First-principles data

| crystal | symmetry | theory | remark | highest-frequency Γ mode without LO–TO splitting [cm-1] | measured |
|---|---|---|---|---|---|
| tetragonal NbAs | #109 | PET-OMAD-S+D3(BJ) (machine-learned potential) | without LO-TO splitting | 294 | highest zone-centre phonon 268 cm⁻¹ (at room temperature, by Raman spectroscopy, on a single crystal) |